Calculated properties

W2HfGe3Si3 (I4mm) | PET-OMat-S (machine-learned potential) | average volume per atom 15.3 Å^3/atom
Nb3Mn8Al (P3m1), -2% biaxial strain in the (0001) plane | PET-OMat-S (machine-learned potential) | average volume per atom 12.7 Å^3/atom
RhCoLi2O4 (C2/m) | PET-OMat-S (machine-learned potential) | average volume per atom 8.9 Å^3/atom
PbSi3 (P-4m2) | PET-OMat-S (machine-learned potential) | average volume per atom 25.0 Å^3/atom
GaMg10As (Amm2) | SevenNet-l3i5 (machine-learned potential) (remark: doubtful: it relaxed to a cell whose proportions differ from the given one's by over 8%) | average volume per atom 21.7 Å^3/atom
ordered Sn0.25Ge0.75 (P3m1), uniaxial strain ε = +1.2% along [0001] | GGA-PBEsol | average volume per atom 25.9 Å^3/atom
Pd2LaAs2 (P4/mmm) | PW91 | average volume per atom 20.4 Å^3/atom
Si5C3Ge2 (Cm), uniaxial strain ε = +1.2% along [001] | GGA-PBEsol | average volume per atom 13.9 Å^3/atom
CSi3O8 (C2/m) | MACE-MPA-0 (machine-learned potential) | average volume per atom 8.1 Å^3/atom
ordered Sc0.25In0.75N (Cm), (001)-plane biaxial strain: +2.4% | GGA-PBEsol | average volume per atom 15.5 Å^3/atom
RuZrSr2O6 (I4/m) | GGA-PBEsol | average volume per atom 12.8 Å^3/atom
WTiS3Se (P3m1) | GFN1-xTB (tight binding) | average volume per atom 17.3 Å^3/atom
ordered Ge0.125Si0.875 (R3m), (0001)-plane biaxial strain: -4.5% | PET-OMAD-S (machine-learned potential) | average volume per atom 19.0 Å^3/atom
GeSi3O8 (P2/m), -1% biaxial strain in the (010) plane | GGA-PBEsol | average volume per atom 8.1 Å^3/atom
LiAgAu2Br8 (P-1) | SevenNet-0+D3(BJ) (machine-learned potential) | average volume per atom 26.2 Å^3/atom
rock salt LaSb (Fm-3m) | SevenNet-l3i5 (machine-learned potential) | average volume per atom 35.1 Å^3/atom; vs experimental value: volume 34.35 Å³/atom (diffraction)
ordered PbHf0.5Ti0.5O3 (R3m) | SevenNet-0 (machine-learned potential) | average volume per atom 13.7 Å^3/atom
NiSi2 (Fm-3m), at 12 GPa | GFN1-xTB (tight binding) | average volume per atom 13.6 Å^3/atom; vs experimental value: NiSi2 (Fm-3m) at ambient pressure: volume 13.17 Å³/atom (diffraction)
ordered Ba0.5Sr0.5TiSe3 (P4/mmm), under 8 GPa | GGA-PBE | average volume per atom 23.2 Å^3/atom
Ge5Si9 (R3m), (10-10)-plane biaxial strain: -0.5% | Tersoff (force field) | average volume per atom 20.8 Å^3/atom
SnZrHf2S8 (I-42m) | SevenNet-0+D3(BJ) (machine-learned potential) | average volume per atom 20.2 Å^3/atom
tetragonal BiOI (P4/nmm), -0.8% biaxial strain in the (001) plane | r2SCAN+D3(BJ) | average volume per atom 24.3 Å^3/atom; vs experimental value: unstrained BiOI (P4/nmm): volume 24.16 Å³/atom (diffraction)
RuNbSb half-Heusler | LDA | average volume per atom 19.0 Å^3/atom
W3ZrSi4 (Cmc21) | GGA-PBEsol | average volume per atom 14.8 Å^3/atom
ordered Hf0.75Zr0.25Se1.25Te0.75 (Pm), (001)-plane biaxial strain: -4.5% | PET-MAD-S 1.6+D3(BJ) (machine-learned potential) | average volume per atom 25.5 Å^3/atom
TiSi (Cmmm), uniaxial strain ε = -2% along [100] | GGA-PBEsol | average volume per atom 14.0 Å^3/atom
Al12Mo (Im-3) | PET-OMat-S (machine-learned potential) | average volume per atom 16.8 Å^3/atom
Sn8AuNi (C222), (100)-plane biaxial strain: +2.4% | GGA-PBEsol | average volume per atom 24.3 Å^3/atom
CuS (P42/mmc), -3% uniaxial strain along [110] | GGA-PBEsol | average volume per atom 17.6 Å^3/atom; vs experimental value: unstrained CuS (P63/mmc): volume 17.01 Å³/atom (diffraction)
Sn2Ge3Si3 (Cm), +1.6% uniaxial strain along [001] | r2SCAN+rVV10 | average volume per atom 24.6 Å^3/atom
K3TaNb2O9 (P4mm), +2% uniaxial strain along [110] | GGA-PBEsol | average volume per atom 12.8 Å^3/atom
WNbSe3Te (P3m1), (0001)-plane biaxial strain: +3% | r2SCAN+rVV10 | average volume per atom 23.8 Å^3/atom